First-principles data

Q: What does r²SCAN+rVV10 with HSE06 band edges give for orthorhombic Bi2SiO5(100)/orthorhombic Rh2O3(100)?
A: The valence offset (film less substrate) is -1.12 eV and the conduction offset (film less substrate) is 0.0577 eV.

Task: estimate the r²SCAN+rVV10 result for hexagonal SrCuAs(0001) on top of trigonal Se(10-10).
Answer: work of separation 1.44 J/m², shortest distance across 2.42 Å and interface dipole -3.48 eV

Q: What does r²SCAN+rVV10 give for fluorite CaF2(110) on top of cubic YNiBi(110)?
A: The work of separation is 0.840 J/m², the shortest distance across is 2.22 Å and the interface dipole is -1.78 eV.

Q: What does r²SCAN+rVV10 with HSE06 band edges give for I-42d CuGaS2(101) on I4/mmm BaO2(110)?
A: The valence offset (film less substrate) is 0.115 eV and the conduction offset (film less substrate) is -1.56 eV.

Q: What does r²SCAN+rVV10 with HSE06 band edges give for rhombohedral RbIO3(11-20)/cubic ZnSe(110)?
A: The valence offset (film less substrate) is -1.20 eV and the conduction offset (film less substrate) is 0.0491 eV.

Task: estimate the r²SCAN+rVV10 result for rhombohedral RbLaO2(10-14) on top of fluorite CaF2(110), coincidence cell 3.
Answer: work of separation 0.980 J/m², shortest distance across 2.26 Å and interface dipole -0.604 eV

Q: What does HSE06 + SOC give for the AlAs1−xSbx (x = 0.5625)/Al0.75Ga0.25As0.75Sb0.25 heterojunction, coherently strained to (110)-oriented InP?
A: The electron barrier from the first layer into the second is 0.0533 eV, the hole barrier from the first layer into the second is 0.112 eV, the theoretical first layer's gap is 1.40 eV and the theoretical second layer's gap is 1.56 eV.

Task: estimate the r²SCAN+rVV10 result for fcc Cu(111) on top of hexagonal Nb3S4(11-20).
Answer: work of separation 1.38 J/m², shortest distance across 2.17 Å and contact potential 0.196 eV

Task: estimate the r²SCAN result for the Ga3Zr2(101) surface (Fdd2).
Answer: surface energy 1.73 J/m²

Task: estimate the r²SCAN+rVV10 with HSE06 band edges result for the tetragonal ZrS(001)/cubic SrO(100) contact (remark: this method failed a lab check: a barrier's change between two metals on one substrate).
Answer: electron barrier 1.85 eV and hole barrier 2.93 eV

Q: What does r²SCAN+rVV10 give for tetragonal AlGaAs2(100) [zincblende (110)] on top of monoclinic SrNb2O6(010), coincidence cell 2?
A: The work of separation is 0.794 J/m², the shortest distance across is 1.83 Å and the interface dipole is 1.38 eV.

Task: estimate the r²SCAN+rVV10 with HSE06 band edges result for the fcc Al(111)/orthorhombic CaH2(100) contact (remark: this method failed a lab check: a barrier's change between two metals on one substrate).
Answer: electron barrier 1.11 eV and hole barrier 3.02 eV

Task: estimate the r²SCAN+rVV10 with HSE06 band edges result for a ZrNI/ZrSe2 heterobilayer (remark: this method failed a lab check: barrier for holes).
Answer: hole barrier from the lower sheet into the upper -0.585 eV

Task: estimate the r²SCAN+rVV10 result for bilayer VNi2Te2.
Answer: normal stiffness 57.4 GPa/nm, shear stiffness 17.0 GPa/nm and gap between the layers' outermost nuclei 3.39 Å

Q: What does GW (G0W0 from HSE06) give for α-gallium oxyhydroxide (start: HSE06)?
A: The theoretical band gap is 6.91 eV.
Experimentally, GaO(OH) (Pnma) has a band gap of 5.27 eV (film).

Task: estimate the r²SCAN+rVV10 with HSE06 band edges result for rhombohedral RbPrSe2(10-11)/cubic InP(110), coincidence cell 3 (remark: 4f levels left out).
Answer: valence offset (film less substrate) -0.634 eV and conduction offset (film less substrate) 0.498 eV